Simulation summary

DFT-r2SCAN run on hexagonal YNi2 in P6/mmm finished: modulus of rigidity (G) = 41 GPa, Young's modulus = 110 GPa
DFT-r2SCAN run on orthorhombic KPd2 in Cmcm finished: bulk modulus B = 59 GPa
DFT-HSE06 run on triclinic Na4BaTi2Si10B2O30 in P-1 finished: computed bandgap energy = 5.42 eV
DFT-r2SCAN run on orthorhombic MnAl6 in Cmcm finished: minimum swap energy ΔE_swap over pairs of unlike atoms = 1.29 eV
DFT-r2SCAN run on orthorhombic Y5Co4Al3 in Pmc2_1 finished: formation energy from the elements = -0.24 eV/atom
r²SCAN+rVV10 run on GaB4As5 in C2, (112) surface finished: surface energy σ = 1.35 J/m²
DFT-HSE06 run on orthorhombic MgTa2N4 in Cmcm finished: computed minimum direct energy gap = 1.86 eV, computed band gap with SOC = 1.29 eV
DFT-r2SCAN run on ScCu in Cmcm, (010) surface finished: surface energy σ = 1.24 J/m²
DFT-r2SCAN run on (1 1 1) triclinic K10Na8Ge16O surface in P1 (remark: perhaps lowered by a distortion) finished: surface energy σ = 0.32 J/m²
DFT-r2SCAN run on Ba16OsW7O40 in Cm, (201) surface (remark: may be polar) finished: surface energy σ = 0.55 J/m²
r²SCAN+rVV10 run on tetragonal Tb5Ag2Sb in I4/mcm finished: bulk modulus B = 65 GPa
DFT-PBEsol run on VPt8 in I4/mmm finished: modulus of rigidity (G) = 100 GPa, Young's modulus = 270 GPa
DFT-HSE06 run on triclinic Ho3TaO7 in P1 (remark: 4f levels left out) finished: computed bandgap energy = 5.16 eV
DFT-r2SCAN run on tetragonal YbSiN2 in I-42d finished: average volume per atom = 12.0 A^3/atom
PET-MAD run on (0 0 1) monoclinic Pt3Ag2Au4 surface in Cm finished: MLIP molecular adsorption energy of H2O (MLIP-relaxed structures) = -0.24 eV
r²SCAN, against HSE06's band edges run on K2PdSi5S12 in P4/nbm, P on S's site finished: acceptor ionisation energy (EA − EV) = 0.68 eV, deepest defect energy level (above the VBM or below the CBM, whichever is closer) = 0.68 eV, defect capture barrier Eb (classical) = 2.40 eV
DFT-r2SCAN run on monoclinic Sc7ZrV7O29(CO3) in Cm, (0 1 0) surface finished: surface energy σ = 0.63 J/m²
DFT-HSE06 run on monoclinic Ba3BiAs in P2_1/c finished: computed minimum direct energy gap = 1.02 eV, computed band gap with SOC = 0.84 eV
r²SCAN+rVV10 run on HgBeO2 in P21 finished: modulus of rigidity (G) = 26 GPa, Young's modulus = 69 GPa
DFT-HSE06 run on h-BN finished: computed minimum direct energy gap = 6.02 eV [experiment: BN (hexagonal (layered), P63/mmc): smallest direct gap 6.42 eV (film, 300 K, photocurrent excitation spectroscopy)]
HSE06 with spin-orbit coupling where it matters, at 300 K run on trigonal Ba2(SO4)2·H2O in P3_1, carriers: electrons finished: HSE06 electron DOS mass = 0.57 m0
DFT-HSE06 run on V7S8 in P3121 finished: computed minimum direct energy gap = 1.00 eV
r²SCAN+rVV10 run on (12-31) hexagonal Ba2La3Pd9P7 surface in P-6 finished: surface energy σ = 1.07 J/m²
r²SCAN+U run on Ba3Mo2O9 in R-3c finished: formation energy from the elements = -2.72 eV/atom